First-principles data

- monoclinic AgCuHgGeSe4 (C2): GGA-PBEsol mean atomic volume 24 Å³ per atom
- tetragonal GdMn2Si2 (I4/mmm), +0.8% (001) biaxial strain: r²SCAN mean atomic volume 16 Å³ per atom
- cubic VMn2 (Fd-3m): SCAN+rVV10 mean atomic volume 11 Å³ per atom
- monoclinic RbAuCl4 (P2_1/c): r²SCAN mean atomic volume 30 Å³ per atom; vs experimental value: RbAuCl4 (C2/c): volume = 29.33 Å³/atom (diffraction)
- PbVS3 (Cmc21): SevenNet-0 (machine-learned potential) mean atomic volume 24 Å³ per atom
- monoclinic Mg6Pd8PbAs (P2/m): r²SCAN mean atomic volume 16 Å³ per atom
- monoclinic TiMnSe4 (P2/m): r²SCAN+rVV10 mean atomic volume 22 Å³ per atom
- monoclinic C2H6Hg (P2_1/c): r²SCAN+D3(BJ) mean atomic volume 10 Å³ per atom
- Ti3Se4 (C2/m), +1.5% uniaxial strain along [001]: PET-OMat-S (machine-learned potential) mean atomic volume 20 Å³ per atom
- monoclinic Sn3Hg3Se2Te4 (Cm): rev-vdW-DF2 mean atomic volume 28 Å³ per atom
- triclinic IAtCl2 (P-1): HSE06+D3 mean atomic volume 39 Å³ per atom
- monoclinic TaNbSe5 (Pm): r²SCAN mean atomic volume 28 Å³ per atom
- monoclinic IrSbSe (P2_1/c): PET-MAD-S 1.6 (machine-learned potential) mean atomic volume 21 Å³ per atom
- orthorhombic TiBr2Cl (Amm2), +1% (100) biaxial strain: rev-vdW-DF2 mean atomic volume 27 Å³ per atom
- orthorhombic Ir3PdNi4 (Pmm2): GGA-PBEsol mean atomic volume 12 Å³ per atom
- rhombohedral Ga5NAs3P (R3m): r²SCAN mean atomic volume 20 Å³ per atom
- monoclinic MoTi3S6Se2 (C2/m): r²SCAN mean atomic volume 20 Å³ per atom
- tetragonal UPt2Si2 (I4/mmm): LDA mean atomic volume 16 Å³ per atom; vs experimental value: UPt2Si2 (P4/nmm): volume = 17.07 Å³/atom (diffraction)
- PtSn4-type IrSn4, -1.2% (010) biaxial strain: GGA-PBEsol mean atomic volume 22 Å³ per atom; vs experimental value: unstrained IrSn4 (I41/acd): volume = 22.66 Å³/atom (diffraction)
- MgHg5S2Te4 (P3m1), -1.2% biaxial strain in the (0001) plane: PBEsol+D3 mean atomic volume 29 Å³ per atom
- monoclinic AgCu2Al5 (Cm): GGA-PBEsol mean atomic volume 15 Å³ per atom
- Sr2IrH5 (I4mm): MACE-MPA-0 (machine-learned potential) mean atomic volume 14 Å³ per atom
- cubic Pt3ZrO (Pm-3m): rMS-RPBEl mean atomic volume 16 Å³ per atom
- monoclinic CCl3F3Si (C2/m), +2.4% axial strain in the [100] direction: r²SCAN+D3(BJ)-ATM mean atomic volume 21 Å³ per atom; vs experimental value: unstrained CCl3F3Si (C2/m): volume = 21.24 Å³/atom (diffraction)